Simulation summary

* TiMnFePt (space group Pmmm): PBEsol atomic volume 13.3 Å3/atom
* KRuO3 (space group Pm-3m): SG4 B0 184 GPa
* Zr2WTi2C5 (space group R3m): PET-OMat-S (machine-learned potential) (remark: without LO-TO splitting) highest optical phonon frequency at Γ 683 cm⁻¹
* SnZnSe2, isolated sheet: PBEsol average in-plane Young's modulus Y2D 49.62 N/m
* Ti6CuGa2 (space group P-62m): r2SCAN atomic volume 16.1 Å3/atom
* Sr3SnSe (space group Pm-3m): PBEsol shear modulus (VRH average) 19.50 GPa, Hill Young's modulus EH 48.24 GPa, single-crystal elastic constant C11 82.95 GPa, single-crystal elastic constant C12 4.42 GPa, single-crystal elastic constant C44 11.70 GPa, νH 0.237
* Ti2NbB4 (space group Immm): PBEsol (remark: doubtful: two programs disagree under PBEsol) imaginary refractive index (589 nm) 2.917
* Li2GeO3 (space group Imm2): PBEsol atomic volume 10.5 Å3/atom; vs measured: Li2GeO3 (Cmc21): volume 10.66 Å³/atom (diffraction)